compound	symmetry	functional	calculated band gap [eV]	experiment
RaCd2Sb2	Pnma	HSE06+D3	0.7	-
cubic AgIn5S8	-	HSE06	0.9	AgIn5S8 (alloy, Fd-3m): band gap 1.84 eV (ellipsometry)